hybrid DFT (HSE06) gives the (001) facet of Sr8N4O in F-43m (d_slab = 10.8 Å) a calculated bandgap of 0.00 eV.
HSE06+D3(BJ) gives ordered GeTe0.5S0.5Se in P21 a calculated bandgap of 1.54 eV.
r²SCAN+D4 predicts that a sheet of AgCuS6 in C2/m (2 ML) has a calculated bandgap of 0.00 eV.
HISS predicts that the (100) facet of Pb2SnSe3 in Cmmm (d_slab = 9.1 Å) has a calculated bandgap of 0.91 eV. In the lab, Pb2SnSe3 (alloy, Fm-3m) shows a band gap of 0.1 eV (film, doped, 2 K, infrared Landau-level magneto-spectroscopy).